| Compound | Symmetry | System | experimental value | Method | Remark | Result |
|---|---|---|---|---|---|---|
| HfZr$_2$N$_3$ | I4/mmm, no. 139 | - | - | PET-OMAD-S (machine-learned potential) | - | heat of formation -1.97 eV/atom |
| hcp Pb (0001) surface | P6$_3$/mmc, no. 194 | 8.7 Å film | Pb (fcc, Fm-3m): mean surface energy 0.61 J/m² (best value, extrapolated to 0 K) | DFT-r2SCAN | doubtful: it includes the strain energy of another functional's geometry | surface energy γ 0.36 J m⁻² |
| SnGeO$_4$ | - | (010) surface slab, about 7 Å thick (on the ordered crystal's own axes) | - | DFT-PBE | - | IP 7.35 eV |
| SrCu$_2$S$_2$ (1 0 1) surface | I4/mmm, no. 139 | 10.7 Å film | - | DFT (LDA) | doubtful: it includes the strain energy of another functional's geometry | surface energy γ 0.76 J m⁻² |
| B1 HoS (1 1 0) surface | - | 3.9 Å film | - | DFT-PBE | - | surface energy γ 0.91 J m⁻² |
| In$_4$PAs$_3$ | Cmm2, no. 35 | neutral In$_{\mathrm{i}}$, 32-atom cell | - | DFT-PBE | - | max. displacement of host atoms 0.363 Å |
| ZnSnSb$_2$ | P$\bar{4}$m2, no. 115 | - | ZnSnSb2 (sphalerite, F-43m): density 5.67 g/cm³ | DFT-PBEsol | - | lattice constant a 4.529 Å; c lattice constant 5.031 Å; mass density 6.880 g cm⁻³; ⟨d$_{NN}$⟩ 2.908 Å; shortest interatomic distance 2.908 Å |
| double perovskite Ba$_2$YTaO$_6$ (1 1 0) surface | Fm$\bar{3}$m, no. 225 | 11.9 Å film | - | revPBE | doubtful: it includes the strain energy of another functional's geometry | surface energy γ 1.15 J m⁻² |
| Bi$_2$Sb$_2$Se$_3$Te$_3$ | C2/m, no. 12 | 2D form, 1 layer | - | r2SCAN+D4 | - | electron affinity 4.45 eV |
| Ti$_2$V$_2$CN (1 0 0) surface | C2/m, no. 12 | 10.2 Å film | - | optB88-vdW | - | WF 3.04 eV |
| Si$_9$C$_8$As | Cm, no. 8 | close pair | - | vdW-DF-cx | - | computed electronic gap between occupied and empty levels 0.195 eV |
| YScAl$_2$O$_6$ | R32, no. 155 | - | - | DFT-HSE06 | - | computed band gap E$_g$ 5.76 eV |
| In$_5$AlP$_6$ | Pm, no. 6 | - | - | DFT-PBE | - | heat of formation -0.29 eV/atom |
| Cu3Al2 | C2/m | - | - | DFT-PBEsol | - | shortest interatomic distance 2.517 Å |
| GaAlP2 | P3m1 | (11-20) surface, 3.9 Å film | - | DFT-PBEsol | - | IP 5.78 eV |
| hexagonal WN | P$\bar{6}$m2, no. 187 | neutral V$_{\mathrm{N}}$, 36-atom cell, W-rich | - | SevenNet-0 (machine-learned potential) | - | formation energy 0.62 eV |
| Mg$_2$SnSiN$_4$ (1 0 0) surface | I$\bar{4}$, no. 82 | 4.7 Å film | - | PW91 | - | electron affinity 3.55 eV |
| wurtzite AlN | P63mc | - | band gap 5.9 eV (wurtzite, 300 K) | PBEsol+D3(BJ) | - | computed largest gap near E$_F$ 4.196 eV; computed electronic gap between occupied and empty levels 4.196 eV |
| PtPdTe2Se2 | Pm | sheet, 1 layer | - | PBE+D3(BJ) | - | ⟨d$_{NN}$⟩ 2.588 Å; thickness between the outermost atoms 2.739 Å; lattice constant a 3.833 Å; cell length b 6.638 Å |
| β-Si$_3$N$_4$ (0001) surface | - | 7.3 Å film | Si3N4 (phase not stated): mean surface energy 1.8 J/m² (clean powder) | DFT (LDA) | doubtful: it includes the strain energy of another functional's geometry | surface energy γ 3.10 J m⁻² |
| SiC$_3$ | R3m, no. 160 | neutral V$_{\mathrm{C}}$ (next to 3 C and 1 Si), under -0.75% of biaxial strain in the (0001) plane ({111} on the underlying cubic axes), 28-atom cell | - | PBE+D3 | doubtful: the moment doesn't fit the electron count, so bands are partly filled on this k-mesh | computed largest gap near E$_F$ 0.803 eV; computed electronic gap between occupied and empty levels 0.000 eV |
| ScAlO3 | R3c | - | ScAlO3 (perovskite, Pnma): shear modulus 140 GPa (isotropic aggregate) | DFT-PBE | - | direction-averaged hole mass m$_h$ (harmonic mean) 1.114 m0; polycrystalline shear modulus in the Voigt-Reuss-Hill approximation 98.05 GPa; Hill-averaged Young's modulus 248.7 GPa; elastic constant C$_{11}$ 362.1 GPa; elastic constant C$_{12}$ 163.5 GPa |
| Zn$_2$SeTe | P3m1, no. 156 | neutral Se$_{\mathrm{i}}$, 36-atom cell | undoped ZnSe0.5Te0.5 (alloy, F-43m): band gap 2.3 eV | PBE0 | - | computed largest gap near E$_F$ 2.386 eV; computed electronic gap between occupied and empty levels 2.386 eV |
| RuCoNiSi$_6$ (1 0 0) surface | Imm2, no. 44 | 3.8 Å film | - | DFT (LDA) | - | electronic DOS in a window of about ±0.2 eV centered on the Fermi energy 0.499 states/eV per atom |
| Na2Mn2CS | P4mm | - | - | DFT-PBEsol | - | electronic DOS in a window of about ±0.4 eV centered on the Fermi energy 0.690 states/eV per atom; DOS spin polarization near E$_F$ -14.40 %; largest on-site spin moment 0.930 Bohr magnetons |
| H-LaBO$_3$ (0 1 0) surface | - | 10.3 Å film | - | PBE+D4 | - | IP 6.41 eV |
| tetragonal SrTiO$_3$ | I4/mcm, no. 140 | - | band gap 3.22 eV (perovskite, single crystal, 8 K, photoluminescence) | RPBE | - | computed band gap E$_g$ 2.05 eV |
| Hf$_2$NbWO$_8$ | P1, no. 1 | - | - | DFT-PBE | - | average nearest-neighbor distance around Nb (CN = 7) 2.120 Å |
| Ag$_2$InGaTe$_4$ | I$\bar{4}$, no. 82 | Sn$_{\mathrm{Ga}}$, 1 in 5 | - | r2SCAN+D3(BJ) | doubtful: it includes the strain energy of another functional's geometry | substitution energy 1.16 eV |
| In2AlPSb2 | Cm | (010) surface, 6.6 Å film | - | PBE+D3(BJ) | - | IP 4.95 eV |
| Ag | - | (0001) surface slab, about 10 Å thick, with In for the outermost Ag | - | DFT-PBE | doubtful | electronic DOS in a window of about ±0.2 eV centered on the Fermi energy 0.379 states/eV per atom |
| CoNiAsI | P3m1, no. 156 | - | - | rev-vdW-DF2 | - | atomic volume 20.3 A^3/atom |